Relaxed structures from a DFT study of C on Y's site in YF3 (Pnma)

They can include metastable forms and reference structures, such as a clean host or a free molecule. Learned potentials proposed many of the starting structures, and made any amorphous part.

A periodic cell (CF72Y23, charge -1), relaxed in r2SCAN with forces of up to 0.12 eV/Å left:
96
Lattice="6.3732 -6.8609 4.3766 -6.3732 -6.8609 -4.3766 6.3732 0 -8.7532" pbc="T T T"
F 2.173 -6.418 -11.608
Y 2.383 -8.636 -10.621
F 1.09 -7.278 -9.308
Y 5.575 -8.659 -8.981
F 3.051 -5.145 -9.04
Y 5.524 -1.652 -8.964
F 3.278 -8.58 -8.372
Y 0.819 -5.144 -8.438
F 5.136 -10.63 -8.22
F -1.039 -6.485 -8.158
F 5.309 -6.416 -8.227
F 5.337 -3.868 -8.199
F 2.154 -10.74 -7.082
F 8.511 -6.443 -7.105
F 8.524 -3.864 -7.096
F 8.75 -10.706 -7.016
F 0.144 -8.591 -6.96
F 2.113 -6.442 -7.049
F 2.114 -3.873 -7.029
Y 4.138 -12.004 -6.89
F 6.502 -8.547 -6.893
F 6.55 -1.725 -6.922
Y 4.025 -5.157 -6.807
Y 2.349 -8.608 -6.276
Y 8.729 -8.62 -6.312
Y 2.35 -1.71 -6.289
F 6.242 -5.162 -6.16
F -0.191 -5.148 -6.154
F 4.228 -9.841 -5.979
F -2.171 -7.259 -5.995
F 4.231 -7.294 -6.034
F 4.249 -3.013 -6.036
F 4.239 -0.476 -5.984
F 6.094 -12.019 -5.929
F 1.028 -9.863 -4.902
F 7.426 -9.876 -4.883
F 1.004 -7.29 -4.903
F 7.444 -7.314 -4.878
F 1.033 -3.002 -4.87
F 7.43 -3.02 -4.891
F -5.158 -7.174 -4.799
F -3.757 -5.41 -4.763
F 9.355 -5.144 -4.83
F 3.085 -12.016 -4.738
F 3.039 -5.149 -4.747
Y 5.557 -1.73 -4.659
Y -0.861 -8.575 -4.638
Y 5.541 -8.58 -4.65
Y 0.795 -12.02 -4.097
C -4.946 -5.767 -4.115
Y 0.815 -5.154 -4.106
Y 7.233 -5.173 -4.07
F -3.043 -8.586 -3.972
F 3.307 -8.582 -3.987
F 9.68 -8.64 -3.982
F 3.335 -1.756 -3.99
F -1.123 -10.718 -3.942
F 11.505 -6.542 -3.854
F 5.314 -6.439 -3.861
F 5.316 -3.88 -3.856
F 5.314 -10.693 -3.777
F -1.122 -6.384 -3.806
F -1.086 -3.867 -3.8
F 2.148 -13.346 -2.768
F 2.122 -10.742 -2.734
F 2.123 -6.434 -2.742
F 8.545 -6.443 -2.712
F 2.126 -3.872 -2.72
Y 3.983 -12.016 -2.575
F 0.119 -8.554 -2.612
F 6.497 -8.593 -2.552
Y 4.018 -5.174 -2.458
F 0.173 -1.621 -2.546
Y -2.264 -5.096 -2.256
F -0.154 -12.071 -2.067
Y 2.361 -1.747 -1.962
Y 2.31 -8.598 -1.895
F 6.23 -5.163 -1.83
F -0.071 -5.104 -1.783
F -2.105 -9.851 -1.71
F 4.227 -7.356 -1.724
F 4.237 -2.979 -1.707
F 4.172 -9.963 -1.577
F -2.182 -7.283 -1.618
F -2 -2.958 -1.592
F 1.036 -7.225 -0.552
F 1.081 -9.717 -0.503
F 7.415 -7.305 -0.535
F 1.057 -2.913 -0.508
F 3.011 -5.136 -0.429
Y 5.516 -8.584 -0.277
Y 0.854 -5.143 0.31
F 3.353 -8.54 0.392
F 5.236 -6.451 0.399
Y 4.07 -5.175 1.94
F 4.23 -7.326 2.68

A periodic cell (CF72Y23, charge -1), relaxed in r2SCAN with forces of up to 0.15 eV/Å left:
96
Lattice="6.3732 -6.8609 4.3766 -6.3732 -6.8609 -4.3766 6.3732 0 -8.7532" pbc="T T T"
F 2.351 -6.488 -11.426
Y 2.388 -8.536 -10.663
F 1.054 -7.278 -9.265
Y 5.566 -8.622 -8.966
F 3.065 -5.147 -9.026
Y 5.572 -1.663 -8.967
Y 0.814 -5.144 -8.468
F 3.288 -8.534 -8.382
F 5.128 -10.605 -8.239
F -1.067 -6.469 -8.168
F 5.322 -6.418 -8.195
F 5.322 -3.873 -8.196
F 2.149 -10.739 -7.092
F 2.098 -6.421 -7.052
F 8.485 -6.426 -7.1
F 2.1 -3.867 -7.053
F 8.486 -3.864 -7.099
F 8.723 -10.664 -7.04
F 0.106 -8.557 -6.95
Y 4.146 -12.008 -6.927
F 6.517 -8.547 -6.896
F 6.518 -1.744 -6.895
Y 4.01 -5.144 -6.812
Y 2.34 -8.57 -6.326
Y 8.763 -8.613 -6.28
Y 2.342 -1.72 -6.322
F -0.209 -5.146 -6.161
F 6.225 -5.145 -6.159
F 4.207 -9.816 -5.997
F 4.22 -7.279 -6.038
F -2.221 -7.224 -5.973
F 4.222 -3.012 -6.038
F 4.212 -0.474 -6.004
F 6.077 -12.002 -5.945
F 1.037 -9.839 -4.979
F 7.427 -9.869 -4.885
F 1.021 -7.273 -4.902
F 7.444 -7.298 -4.883
F 1.02 -3.02 -4.903
F 7.444 -2.991 -4.883
F 3.137 -12.007 -4.795
F 9.366 -5.147 -4.845
Y 5.545 -8.57 -4.67
F 3.026 -5.146 -4.746
Y 5.545 -1.72 -4.675
Y -0.85 -8.562 -4.632
Y 0.927 -12.008 -4.295
Y 0.784 -5.145 -4.095
Y 7.232 -5.146 -4.12
F -3.004 -8.658 -3.976
F 9.664 -8.613 -4.004
F 3.341 -8.535 -3.964
F 3.337 -1.753 -3.97
F 11.513 -6.534 -3.867
F 5.314 -6.426 -3.864
F 5.315 -3.863 -3.864
F 5.305 -10.682 -3.789
F -1.136 -6.401 -3.847
F -1.139 -3.893 -3.847
F -0.906 -10.769 -3.731
F 2.124 -13.316 -2.847
F 2.123 -10.697 -2.848
F 2.137 -6.415 -2.72
F 8.52 -6.411 -2.712
F 2.139 -3.875 -2.721
Y 3.986 -12.007 -2.579
F 6.479 -8.594 -2.571
F 0.189 -8.54 -2.648
F 0.187 -1.754 -2.65
Y 4.01 -5.146 -2.501
Y -2.349 -5.145 -2.3
Y 2.341 -8.555 -1.917
F 6.218 -5.144 -1.856
Y 2.336 -1.734 -1.917
F -0.102 -5.146 -1.823
F -2.122 -9.878 -1.707
F 4.15 -9.929 -1.595
F -2.006 -7.335 -1.605
F 4.266 -7.269 -1.63
F -2.004 -2.955 -1.604
F 4.266 -3.022 -1.633
F 0.325 -12.007 -1.468
F 2.304 -12.001 -0.622
F 7.41 -7.314 -0.6
F 1.082 -9.726 -0.544
F 1.052 -7.235 -0.55
F 1.054 -3.06 -0.55
F 1.086 -0.572 -0.542
F 3.11 -5.145 -0.354
C 0.978 -11.981 -0.258
Y 5.523 -8.591 -0.255
Y 0.82 -5.144 0.282
F 3.365 -8.498 0.401
F 5.466 -6.381 0.647
Y 3.969 -5.145 1.881
F 4.251 -7.273 2.67

A periodic cell (CF72Y23, charge -1), relaxed in r2SCAN with forces of up to 0.17 eV/Å left:
96
Lattice="6.3732 -6.8609 4.3766 -6.3732 -6.8609 -4.3766 6.3732 0 -8.7532" pbc="T T T"
F 2.201 -6.517 -11.419
Y 2.365 -8.532 -10.695
F 1.04 -7.303 -9.263
Y 5.593 -8.549 -9.068
F 3.046 -5.141 -9.125
Y 5.595 -1.739 -9.07
Y 0.809 -5.145 -8.508
F 3.362 -8.586 -8.385
F 5.409 -13.136 -8.319
F 5.404 -10.867 -8.318
F -1.081 -6.458 -8.181
F 5.322 -6.43 -8.234
F 5.322 -3.856 -8.234
F 2.137 -10.73 -7.11
F 2.127 -6.429 -7.113
F 8.467 -6.426 -7.12
F 2.127 -3.854 -7.115
F 8.467 -3.859 -7.119
F 8.575 -10.627 -7.043
F 0.149 -8.587 -6.971
F 6.485 -8.558 -6.952
F 6.484 -1.727 -6.955
Y 4.004 -5.142 -6.881
Y 4.019 -12.002 -6.796
Y 2.357 -8.557 -6.337
Y 8.743 -8.613 -6.318
Y 2.359 -1.725 -6.335
F -0.122 -5.142 -6.187
F 6.212 -5.143 -6.193
F 4.256 -9.849 -6.114
F 4.231 -7.282 -6.054
F 4.232 -3.004 -6.054
F 4.259 -0.435 -6.115
F 6.015 -12.002 -5.971
F -2.133 -7.337 -6.047
F 1.076 -9.86 -4.957
F 7.412 -9.843 -4.887
F 1.089 -7.296 -4.935
F 7.441 -7.292 -4.916
F 1.09 -2.99 -4.937
F 7.441 -2.993 -4.917
F 3.077 -12.003 -4.79
F -3.044 -5.147 -4.759
F 3.051 -5.143 -4.791
F 9.415 -5.142 -4.805
Y -0.813 -8.577 -4.659
Y 5.542 -8.579 -4.679
Y 5.545 -1.704 -4.68
Y 0.912 -12.004 -4.225
Y 7.218 -5.141 -4.158
Y 0.828 -5.141 -4.101
F -2.988 -8.657 -3.989
F 3.342 -8.589 -4.022
F 9.736 -8.559 -4.008
F 3.343 -1.697 -4.023
F -0.995 -6.461 -3.876
F 5.329 -6.428 -3.877
F 5.329 -3.857 -3.877
F -0.996 -3.825 -3.876
F 5.292 -10.687 -3.804
F -0.932 -10.76 -3.737
F 2.109 -13.275 -2.747
F 2.109 -10.732 -2.748
F 2.168 -6.426 -2.744
F 8.51 -6.414 -2.734
F 2.168 -3.86 -2.744
F 0.179 -8.551 -2.637
F 6.522 -8.559 -2.596
Y -2.479 -5.142 -2.598
F 0.18 -1.738 -2.637
Y 4.03 -5.142 -2.509
Y 4.013 -12.005 -2.398
Y 2.364 -8.577 -1.923
F -0.153 -5.143 -1.851
Y 2.365 -1.71 -1.923
F 6.241 -5.144 -1.842
F -2.128 -9.897 -1.653
F 4.238 -9.812 -1.668
F -2.052 -7.32 -1.687
F -2.052 -2.965 -1.687
F 4.282 -7.241 -1.644
F 4.282 -3.045 -1.644
F -0.267 -12.005 -1.371
F 1.067 -9.675 -0.562
F 7.45 -7.287 -0.58
F 1.064 -7.207 -0.591
F 1.066 -3.078 -0.589
F 1.066 -0.608 -0.564
F 3.093 -5.143 -0.376
Y 5.564 -8.571 -0.282
C 0.085 -12.006 -0.006
Y 0.801 -5.142 0.22
F 3.387 -8.488 0.388
F 5.442 -6.388 0.641
Y 3.929 -5.142 1.84
F 4.246 -7.248 2.725

A periodic cell (CF72Y23, charge -5), relaxed in r2SCAN with forces of up to 0.30 eV/Å left:
96
Lattice="6.3732 -6.8609 4.3766 -6.3732 -6.8609 -4.3766 6.3732 0 -8.7532" pbc="T T T"
F 2.217 -6.513 -11.404
Y 2.425 -8.579 -10.689
F 3.422 -10.191 -9.355
F 1.093 -7.326 -9.256
F 3.076 -5.137 -9.059
Y 5.605 -8.624 -9.032
Y 5.623 -1.715 -9.018
C 4.981 -10.795 -8.782
Y 0.862 -5.169 -8.494
F 5.376 -3.88 -8.168
F 3.404 -8.227 -8.14
F -0.984 -6.484 -8.141
F 5.432 -6.407 -8.106
F 2.173 -10.751 -7.109
F 8.468 -6.524 -7.097
F 2.158 -3.869 -7.083
F 8.66 -3.891 -7.125
Y 4.147 -12.035 -6.952
F 8.602 -10.64 -6.967
F 0.246 -8.658 -7.021
F 2.092 -6.386 -7.001
F 6.504 -8.581 -6.855
F 6.58 -1.795 -6.917
Y -2.304 -5.196 -6.772
Y 4.048 -5.188 -6.849
Y 2.369 -8.601 -6.252
Y 8.777 -8.576 -6.27
Y 2.41 -1.75 -6.284
F -0.113 -5.162 -6.101
F 6.224 -5.155 -6.072
F 6.103 -12.003 -5.961
F 4.242 -9.86 -5.972
F -1.984 -7.385 -6.008
F 4.276 -3.056 -6.028
F 4.238 -7.262 -5.924
F 4.259 -0.523 -5.945
F 1.056 -9.92 -4.915
F 1.016 -7.343 -4.927
F 1.121 -3.061 -4.92
F 7.376 -3.052 -4.92
F 7.439 -9.879 -4.842
F 7.384 -7.366 -4.827
F 9.197 -5.624 -4.773
F 3.059 -5.15 -4.771
F 3.107 -12.019 -4.745
F -2.975 -5.181 -4.725
Y 5.552 -8.627 -4.643
Y 5.588 -1.752 -4.636
Y -0.876 -8.7 -4.459
Y 0.92 -12.081 -4.087
F -3.182 -8.528 -4.134
F 3.359 -8.612 -3.954
F 9.681 -8.636 -3.996
Y 0.849 -5.211 -4.04
Y 7.215 -5.196 -4.037
F 3.402 -1.81 -3.954
F 5.37 -10.734 -3.751
F 11.573 -6.68 -3.752
F 5.316 -6.471 -3.811
F -0.956 -3.878 -3.808
F 5.307 -3.889 -3.813
F -0.997 -6.532 -3.736
F 2.223 -6.484 -2.778
F 2.302 -13.377 -2.742
F 2.264 -10.739 -2.708
F 0.455 -8.567 -2.684
F 2.183 -3.889 -2.743
F 8.508 -6.487 -2.609
F 0.238 -1.812 -2.637
F 6.557 -8.584 -2.536
Y -2.449 -5.144 -2.532
F -1.792 -9.333 -2.411
Y 4.051 -5.177 -2.422
F 0.133 -12.12 -2.07
Y 2.387 -1.73 -1.883
Y 2.447 -8.633 -1.807
F -0.084 -5.163 -1.802
F 6.291 -5.214 -1.838
F 4.308 -7.326 -1.665
F 4.351 -9.876 -1.628
F -2.024 -3.011 -1.627
F 4.282 -3.046 -1.63
F -2.1 -7.165 -1.505
F 1.122 -7.222 -0.581
F 1.043 -0.577 -0.608
F 7.549 -7.379 -0.482
F 2.969 -5.202 -0.545
F 1.091 -3.092 -0.548
F 1.17 -9.691 -0.444
Y 5.619 -8.6 -0.252
Y 0.932 -5.173 0.322
F 3.445 -8.592 0.415
F 5.353 -4.057 0.394
F 5.415 -6.538 0.457
Y 4.343 -4.971 2.408
F 4.337 -7.336 2.681

A periodic cell (CF72Y23, charge -5), relaxed in r2SCAN with forces of up to 0.27 eV/Å left:
96
Lattice="6.3732 -6.8609 4.3766 -6.3732 -6.8609 -4.3766 6.3732 0 -8.7532" pbc="T T T"
Y 2.363 -8.451 -10.582
C 1.97 -6.27 -10.385
Y 5.632 -8.677 -9.078
F 3.385 -4.771 -8.906
Y 5.556 -1.618 -8.949
Y 0.964 -5.134 -8.773
F 1.181 -7.973 -8.52
F 3.489 -8.55 -8.413
F 5.13 -10.63 -8.269
F -0.914 -6.463 -8.211
F 5.334 -6.429 -8.247
F 5.487 -3.76 -8.059
F 2.053 -10.665 -7.25
F 8.496 -6.45 -7.151
F 8.518 -3.916 -7.214
F 8.647 -10.506 -7.135
F 2.153 -6.285 -7.13
F 2.098 -3.782 -7.072
Y 4.013 -11.95 -6.962
F 6.469 -8.539 -6.939
F -0.129 -8.766 -6.777
Y 4.031 -5.099 -6.841
F 6.454 -1.608 -6.819
Y 2.212 -8.503 -6.528
Y 8.784 -8.561 -6.318
Y 2.331 -1.689 -6.332
F 6.192 -5.28 -6.176
F -2.135 -7.317 -6.074
F 4.138 -7.271 -6.057
F -0.198 -5.121 -6.073
F 5.847 -11.782 -5.97
F 4.05 -9.77 -6.046
F 4.216 -2.97 -6.04
F 4.168 -0.434 -5.964
F 7.299 -3.21 -5.115
F 1.061 -7.282 -5.012
F 1.083 -2.961 -4.955
F 3 -11.988 -4.874
F 1.115 -9.855 -4.946
F 7.434 -9.791 -4.94
F 7.408 -7.3 -4.931
F 9.326 -5.16 -4.882
F -2.956 -5.123 -4.799
F 3.017 -5.111 -4.756
Y 5.48 -8.604 -4.735
Y -0.869 -8.577 -4.648
Y 5.508 -1.723 -4.64
Y 0.853 -11.968 -4.097
Y 7.164 -5.189 -4.15
Y 0.763 -5.119 -4.086
F -1.106 -10.715 -4.021
F -3.058 -8.581 -4.032
F 9.653 -8.551 -4.015
F 3.317 -1.745 -3.975
F 3.393 -8.53 -3.914
F -0.986 -6.472 -3.857
F 5.273 -6.441 -3.907
F 5.253 -3.883 -3.89
F 5.316 -10.647 -3.799
F 11.459 -6.506 -3.817
F -0.974 -3.755 -3.832
F -4.452 -6.521 -3.163
F 2.201 -13.275 -2.797
F 2.222 -10.71 -2.768
F 2.108 -6.435 -2.77
F 8.49 -6.416 -2.785
F 0.236 -1.679 -2.773
F 0.259 -8.647 -2.7
F 2.084 -3.865 -2.743
F 6.503 -8.507 -2.619
Y 4.074 -11.998 -2.451
Y -2.576 -5.216 -2.481
Y 3.978 -5.145 -2.507
F -0.164 -11.941 -2.105
Y 2.382 -8.596 -1.912
F 6.22 -5.138 -1.877
Y 2.312 -1.673 -1.91
F -2.101 -9.895 -1.761
F -1.89 -7.433 -1.804
F -0.164 -5.135 -1.821
F 4.278 -9.813 -1.664
F 4.248 -7.252 -1.726
F 4.122 -3.042 -1.677
F -2.002 -2.877 -1.631
F 0.93 -0.519 -0.721
F 1.125 -9.74 -0.567
F 1.062 -7.241 -0.604
F 7.445 -7.237 -0.596
F 1.034 -3.011 -0.596
F 3.013 -5.197 -0.471
Y 5.562 -8.553 -0.327
Y 0.816 -5.142 0.215
F 3.388 -8.458 0.339
F 5.292 -6.415 0.394
Y 4.048 -5.128 1.863
F 4.279 -7.245 2.654

A periodic cell (CF72Y23, charge +1), relaxed in HSE06 with forces of up to 0.10 eV/Å left:
96
Lattice="6.3732 -6.8609 4.3766 -6.3732 -6.8609 -4.3766 6.3732 0 -8.7532" pbc="T T T"
Y 2.325 -8.534 -10.74
F 1.035 -7.274 -9.334
F 3.004 -5.208 -9.093
Y 5.573 -1.666 -8.998
Y 5.449 -8.587 -8.936
Y 0.8 -5.163 -8.473
F 3.282 -8.512 -8.395
F 5.252 -3.884 -8.354
F 5.234 -10.622 -8.254
F 5.298 -6.391 -8.287
F -1.061 -6.483 -8.157
F 7.718 -11.154 -7.475
F 2.151 -10.728 -7.123
F 2.094 -6.416 -7.064
F 8.491 -6.399 -7.12
F 8.467 -3.858 -7.121
F 2.099 -3.848 -7.118
F 0.12 -8.56 -6.955
F 6.577 -8.547 -6.985
Y 4.113 -12.024 -6.948
F 6.488 -1.767 -6.946
Y 3.996 -5.127 -6.84
Y 2.333 -8.568 -6.352
Y 2.321 -1.703 -6.333
Y 8.726 -8.434 -6.209
F -0.213 -5.149 -6.167
F 6.206 -5.118 -6.23
F 4.248 -7.282 -6.091
F 4.207 -2.999 -6.073
F 4.222 -9.81 -6.046
F 4.182 -0.463 -6.017
F 6.004 -12.049 -5.921
F -2.244 -7.195 -5.938
F 7.45 -9.904 -5.051
F 1.065 -9.845 -4.959
F 1.053 -7.307 -4.879
F 7.386 -7.252 -4.908
F 9.355 -5.171 -4.864
F 0.976 -2.998 -4.926
F 7.425 -2.974 -4.915
F 3.125 -11.999 -4.771
F 3.021 -5.135 -4.8
Y 5.54 -8.572 -4.69
Y 5.522 -1.708 -4.687
Y -0.825 -8.575 -4.625
Y 0.935 -12.017 -4.32
Y 0.835 -5.136 -4.164
Y 7.209 -5.103 -4.132
F -2.961 -8.686 -3.961
F 9.657 -8.565 -4.047
F 3.366 -8.535 -4.007
F 3.329 -1.71 -3.963
F 11.537 -6.534 -3.88
F 5.295 -6.408 -3.863
F 5.307 -3.846 -3.881
F 5.334 -10.673 -3.807
F -1.042 -6.445 -3.813
F -1.106 -3.936 -3.792
F -0.87 -10.777 -3.677
F 2.159 -3.856 -2.766
F 2.061 -13.235 -2.737
F 2.098 -10.721 -2.749
F 6.527 -8.575 -2.658
F -3.912 -6.437 -2.727
F 2.176 -6.397 -2.741
F 8.486 -6.393 -2.718
Y 4.019 -12.012 -2.616
F 0.082 -1.796 -2.558
F 0.223 -8.667 -2.543
Y 4.023 -5.108 -2.504
Y -2.162 -5.277 -2.204
Y 2.403 -8.477 -2.047
Y 2.339 -1.733 -1.908
F -0.001 -5.225 -1.815
F 6.203 -5.118 -1.85
F -2.466 -3.127 -1.757
F -2.173 -9.896 -1.666
F 4.181 -9.867 -1.633
F -2.003 -7.412 -1.648
F 4.263 -7.261 -1.575
F 4.276 -3.004 -1.624
F 0.662 -12.024 -0.592
F 7.38 -7.331 -0.569
F 1.047 -3.115 -0.571
F 1.265 -9.986 -0.477
F 1.054 -7.409 -0.529
F 1.118 -0.675 -0.479
F 3.099 -5.144 -0.359
F 2.732 -11.578 -0.278
Y 5.496 -8.603 -0.2
C 1.474 -11.243 -0.004
Y 0.826 -5.151 0.279
F 3.286 -8.627 0.444
F 5.483 -6.364 0.709
Y 3.941 -5.1 1.852
F 4.254 -7.286 2.655

A periodic cell (CF72Y23, net moment 1 μB), relaxed in HSE06 with forces of up to 0.15 eV/Å left:
96
Lattice="6.3732 -6.8609 4.3766 -6.3732 -6.8609 -4.3766 6.3732 0 -8.7532" pbc="T T T"
F 2.344 -6.454 -11.428
Y 2.334 -8.522 -10.708
F 1.046 -7.278 -9.282
F 3.071 -5.151 -9.027
Y 5.576 -1.649 -8.969
Y 5.44 -8.581 -8.932
Y 0.833 -5.142 -8.492
F 3.277 -8.525 -8.365
F 5.202 -10.622 -8.253
F -1.048 -6.459 -8.182
F 5.33 -6.422 -8.204
F 5.33 -3.885 -8.19
F 2.148 -10.73 -7.102
F 2.1 -6.418 -7.051
F 8.481 -6.438 -7.14
F 2.111 -3.865 -7.071
F 8.463 -3.873 -7.127
F 8.721 -10.662 -7.033
F 6.549 -8.593 -6.95
Y 4.142 -12.008 -6.926
F 0.113 -8.55 -6.943
F 6.504 -1.735 -6.912
Y 4.011 -5.133 -6.8
Y 2.326 -8.565 -6.324
Y 8.776 -8.601 -6.264
Y 2.337 -1.712 -6.34
F -0.219 -5.155 -6.15
F 6.218 -5.153 -6.162
F 4.229 -7.285 -6.054
F 6.084 -11.987 -5.967
F 4.213 -9.803 -6.022
F -2.232 -7.203 -5.953
F 4.206 -3.004 -6.024
F 4.205 -0.464 -6.007
F 1.039 -9.837 -4.957
F 7.437 -9.856 -4.897
F 1.021 -7.298 -4.856
F 7.434 -7.291 -4.918
F 9.364 -5.144 -4.861
F 1.003 -3.016 -4.92
F 7.43 -2.983 -4.903
F 3.126 -11.983 -4.792
Y 5.564 -8.565 -4.69
F 3.016 -5.162 -4.746
Y 5.537 -1.715 -4.669
Y -0.852 -8.568 -4.602
Y 0.928 -12.012 -4.322
Y 0.789 -5.139 -4.112
Y 7.233 -5.135 -4.134
F -2.995 -8.654 -3.963
F 9.677 -8.585 -4.004
F 3.357 -8.531 -3.974
F 3.349 -1.722 -3.952
F 11.565 -6.494 -3.869
F 5.322 -6.419 -3.865
F 5.32 -3.856 -3.861
F 5.328 -10.681 -3.805
F -1.107 -6.424 -3.807
F -1.135 -3.909 -3.835
F -0.908 -10.78 -3.708
F 2.111 -13.26 -2.821
F 2.108 -10.701 -2.789
F 2.133 -6.414 -2.691
F 8.517 -6.399 -2.726
F 2.145 -3.874 -2.739
F 0.184 -1.751 -2.66
Y 4.023 -12.013 -2.622
F 6.493 -8.583 -2.599
F 0.208 -8.676 -2.536
Y 4.016 -5.122 -2.514
Y -2.336 -5.142 -2.274
Y 2.399 -8.516 -1.989
Y 2.331 -1.728 -1.919
F -0.097 -5.194 -1.801
F 6.204 -5.134 -1.85
F -2.175 -9.873 -1.682
F 4.149 -9.928 -1.61
F -2.046 -7.338 -1.603
F 4.271 -7.27 -1.635
F 4.267 -3.009 -1.615
F -2.013 -2.944 -1.598
F 0.283 -11.945 -1.343
F 7.407 -7.314 -0.603
F 1.039 -3.079 -0.567
F 2.299 -11.98 -0.522
F 1.036 -7.464 -0.512
F 1.088 -0.601 -0.548
C 1.083 -11.519 -0.398
F 1.13 -10.172 -0.443
F 3.083 -5.16 -0.377
Y 5.528 -8.597 -0.249
Y 0.812 -5.157 0.266
F 3.333 -8.551 0.362
F 5.47 -6.373 0.659
Y 3.924 -5.139 1.855
F 4.241 -7.257 2.666

A periodic cell (CF72Y23, charge -1), relaxed in HSE06 with forces of up to 0.22 eV/Å left:
96
Lattice="6.3732 -6.8609 4.3766 -6.3732 -6.8609 -4.3766 6.3732 0 -8.7532" pbc="T T T"
F 2.266 -6.426 -11.385
Y 2.311 -8.509 -10.731
F 1.021 -7.291 -9.264
F 3.013 -5.14 -9.164
Y 5.481 -8.583 -9.011
Y 5.556 -1.62 -9.014
Y 0.829 -5.142 -8.478
F 3.32 -8.503 -8.352
F 5.274 -3.831 -8.263
F 5.222 -10.581 -8.179
F 5.315 -6.41 -8.217
F -1.043 -6.437 -8.127
F 8.086 -10.59 -7.405
F 8.47 -3.819 -7.152
F 2.185 -10.696 -7.117
F 2.14 -6.406 -7.081
F 8.491 -6.391 -7.128
F 2.137 -3.831 -7.12
F 6.527 -8.5 -6.96
Y 4.111 -12.001 -6.851
F 0.16 -8.594 -6.922
Y 4.014 -5.115 -6.856
F 6.472 -1.727 -6.926
Y 2.371 -8.571 -6.3
Y 2.362 -1.67 -6.3
Y 8.713 -8.437 -6.247
F 6.208 -5.106 -6.184
F -0.123 -5.141 -6.128
F 6.087 -11.99 -5.962
F 4.236 -9.812 -5.97
F -2.124 -7.288 -5.982
F 4.238 -7.269 -6.016
F 4.219 -2.976 -6.032
F 4.214 -0.424 -5.961
F 7.436 -9.84 -4.988
F 1.091 -9.856 -4.867
F 1.105 -7.32 -4.893
F 7.401 -7.241 -4.898
F 9.339 -5.13 -4.871
F 1.078 -2.958 -4.94
F 7.422 -2.965 -4.905
F 3.057 -5.132 -4.781
F 3.035 -11.957 -4.717
Y -0.815 -8.586 -4.66
F -2.922 -5.038 -4.653
Y 5.539 -8.559 -4.629
Y 5.525 -1.691 -4.63
Y 0.833 -11.996 -4.057
Y 0.885 -5.129 -4.124
Y 7.225 -5.093 -4.093
F -1.122 -10.689 -3.985
F -2.991 -8.596 -3.984
F 9.661 -8.555 -4.033
F 3.331 -1.7 -3.963
F 3.359 -8.55 -3.948
F 5.323 -3.841 -3.85
F 5.364 -10.677 -3.76
F -0.916 -6.491 -3.788
F 11.474 -6.507 -3.845
F 5.328 -6.393 -3.837
F -0.901 -3.823 -3.753
F 2.157 -13.265 -2.674
F 2.148 -6.418 -2.712
F 8.537 -6.393 -2.733
F 2.156 -3.86 -2.746
F 2.146 -10.687 -2.578
F 6.556 -8.526 -2.6
F 0.126 -1.673 -2.593
F 0.196 -8.744 -2.469
Y -2.307 -5.226 -2.502
Y 4.032 -11.994 -2.4
Y 4.051 -5.118 -2.441
F -0.237 -11.954 -2.112
Y 2.394 -8.541 -1.927
Y 2.334 -1.688 -1.884
F -0.137 -5.21 -1.763
F 6.254 -5.105 -1.812
F -2.386 -3.064 -1.77
F -2.192 -9.835 -1.674
F -2.056 -7.327 -1.658
F 4.245 -7.286 -1.682
F 4.232 -2.963 -1.703
F 4.289 -9.805 -1.643
F 1.006 -3.073 -0.597
F 1.043 -7.418 -0.506
F 7.429 -7.27 -0.521
F 1.081 -0.625 -0.473
F 2.993 -5.145 -0.428
Y 5.551 -8.563 -0.253
F 0.935 -11.882 -0.039
C 1.107 -10.676 0.137
F 3.247 -8.617 0.348
Y 0.805 -5.122 0.266
F 5.254 -6.432 0.415
Y 4.019 -5.089 1.87
F 4.242 -7.299 2.633
